Zn3Sc2O6 [R3m]; PBE; theoretical lowest direct bandgap: 2.242 eV
HfTiB2 [Pmc21], -4.5% biaxial strain in the (001) plane; PBE; V/N: 11 Å3/atom
GePbC [P3m1]; PBEsol; mass per unit volume: 8.425 g/cm^3; average nearest-neighbor distance: 2.221 Å; a-axis length: 3.334 Å; c lattice constant: 11.96 Å; mean first-shell distance ⟨R⟩ for the Pb site: 2.268 Å
PbGe₇ [P3m1], +3.6% uniaxial strain along [1-100]; PBE; V/N: 27 Å3/atom
wurtzite CdS [P63mc]; BLYP; elastic tensor component C33: 80.23 GPa; elastic tensor component C44: 14.67 GPa; VRH Poisson's ratio: 0.334; longitudinal wave speed cL in a polycrystal: 4.006 km/s; polycrystalline shear wave velocity: 2.000 km/s; θD from the mean sound velocity: 220.7 K [experiment: C33 93.8 GPa (hexagonal, single crystal, constant electric field), C44 14.9 GPa, Poisson's ratio 0.38 (hexagonal, polycrystal, 293 K), longitudinal speed of sound 4.5 km/s (300 K), transverse speed of sound 1.84 km/s (wurtzite), Debye temperature 219.32 K (wurtzite, from elastic constants)]
wurtzite AlAs, on the lattice of GaAs; PET-OMat-S (machine-learned potential) (remark: without LO-TO splitting); highest phonon wavenumber at q = 0 (without LO–TO splitting): 348 cm-1 [experiment: unstrained AlAs (zinc blende, F-43m): highest zone-centre phonon 363 cm⁻¹ (Raman)]
trigonal Te; r2SCAN; bulk modulus: 16 GPa [experiment: bulk modulus 23 GPa (298 K)]
rock-salt BaSe [Fm-3m], at 1.5 GPa; r2SCAN; a-axis length: 6.593 Å; mass per unit volume: 5.013 g/cm^3; average nearest-neighbor distance: 3.296 Å; shortest Ba–neighbor distance in the first coordination shell: 3.296 Å; d_max from Ba to its first coordination shell: 3.296 Å; ΔV/V: -3.527 % [experiment: BaSe (NaCl type, Fm-3m) at ambient pressure: a = 6.593 Å (298 K); BaSe (cubic, Fm-3m) at ambient pressure: density 5.02 g/cm³ (298 K)]